Calculated properties

WSeTe, Bi incorporated on the W sublattice (BiW) in a sheet, 1 in every 12 substituted
functional: HSE
remark: doubtful
electron affinity (EA): 4.43 eV

Sn2Si2Ge3C (R3m)
functional: GGA-PBEsol
density of states within about 0.4 eV of the Fermi energy: 0.121 states/eV per atom

Re3Se4Cl (P-1), atomically thin sheet, 2 ML
functional: LDA
electron affinity (EA): 5.32 eV

ScV4N5 (P4/mmm), (101) surface plane, thickness t = 11.3 Å
functional: GGA-PBEsol
remark: doubtful: the cells may differ in a second way, such as a distortion that only some of them made, so their differences needn't come from the stated change
density of states within about 0.2 eV of the Fermi energy: 0.553 states/eV per atom

Hf2Zr2NbN5 (R3m)
functional: r²SCAN
density of states within about 0.4 eV of the Fermi energy: 0.322 states/eV per atom

ZnAl2Se4 (I-4)
functional: GGA-PBE
crystal density: 4.157 g/cm3
mean nearest-neighbour (NN) spacing: 2.434 angstrom
a-axis length: 5.627 angstrom
lattice parameter c: 10.98 angstrom
average distance between Al and its 4 nearest neighbours: 2.425 angstrom
measured: density 4.37 g/cm³ (chalcopyrite type), a = 5.503, c = 10.9 Å (defect chalcopyrite, 298 K)

Pb2Sn4Se3Te3 (P2/m), (110) surface, 7.6 Å film
functional: r²SCAN
electron affinity (EA): 4.30 eV

ScSbTe3 (P2/m), atomically thin sheet, 2 ML
functional: PBE+D3(BJ)
electron affinity (EA): 4.82 eV

BiPd (P63/mmc)
functional: GGA-PBE
a-axis length: 4.326 angstrom
lattice parameter c: 5.741 angstrom
crystal density: 11.26 g/cm3
mean nearest-neighbour (NN) spacing: 2.875 angstrom
separation of the closest pair of atoms: 2.870 angstrom
measured: a = 4.23, c = 5.69 Å (sobolevskite), density 11.88 g/cm³ (sobolevskite, X-ray density)

TiTaC (R3m), (11-20) surface plane, thickness t = 4.6 Å
functional: GGA-PBE
calculated electronic band gap: 0.00 eV

Pt6TiSi2 (P3)
functional: GGA-PBE
density of states within about 0.4 eV of the Fermi energy: 0.251 states/eV per atom

MoSe2 (P21/m)
functional: SevenNet-0+D3(BJ) (machine-learned potential)
remark: doubtful
V/N: 20.1 Å^3/atom

HgZnTe2 (R3m), (11-20) surface, 8.9 Å film
functional: PBE+D3
calculated electronic band gap: 1.13 eV

GeP, As incorporated on the Ge sublattice (AsGe) (site 3 of 3) in a sheet, 1 in every 18 substituted
functional: HSE06+D3(BJ)
ionization potential: 4.36 eV

orthorhombic GeS, atomically thin sheet, 2 ML
functional: r²SCAN
ionization potential: 5.09 eV
measured: GeS (orthorhombic (GeS-type, Pnma)): ionisation energy 5.7 eV (photoemission)

SnGe (I-4m2), As incorporated on the Ge sublattice (AsGe), +1.5% equibiaxial strain parallel to (001), As doping level 12.5%
functional: GGA-PBEsol
a-axis length: 4.385 angstrom
lattice parameter c: 6.080 angstrom
average nearest-neighbor distance at the 4-coordinate dopant site: 2.725 angstrom
ΔV_atom/V_atom: 0.808 %